Computed values

At the r2SCAN level, H_i^{0} in ordered Sn0.0625Ge0.8125Si0.125 (space group P3m1, #156) (relative to the pure elements, supercell of 64 atoms) (remark: doubtful: it includes the strain energy of another functional's geometry) shows a formation energy of 1.20 eV. At the LDA level, a 2D sheet of In3GaSe3S (space group Pm, #6) (2L) shows a mean electron effective mass of 0.15 m_e. At the r2SCAN level, Y2ScInN4 (space group I-4m2) shows a volume of 13.4 Å³/atom. According to HSEsol, a (010) surface slab of CaF2 (thickness ≈ 7 Å, Cl substituted for the outermost F) has an ionization energy of 9.10 eV. At the PBEsol level, the (11-20) surface of Ti2Pt2GeSi (space group R3m, #160) (4.2 Å slab) shows a mean distance to the nearest neighbour of 2.440 Å, a distance between the film's outermost nuclei of 2.312 Å and a shortest distance between two atoms of 2.394 Å. At the LDA level, beta-tin-type InSb shows a volume of 26.5 Å³/atom. Measurements on InSb (F-43m) find a volume of 33.98 Å³/atom (diffraction). At the LDA level, the (110) surface of zinc-blende GaN (8.0 Å slab) shows an ionization energy of 6.05 eV. Experimentally, GaN (P63mc) has an ionisation energy of 7.5 eV (p-type; sum of electron affinity and band gap). According to PET-OMat-S+D3(BJ) (machine-learned potential), Te_i^{0} in ordered MoSe1.5Te0.5 (space group P3m1, #156) (relative to the pure elements, supercell of 24 atoms) (remark: doubtful: the cells may differ in a second way, such as a distortion that only some of them made, so their differences needn't come from the stated change) has a formation energy of 4.20 eV.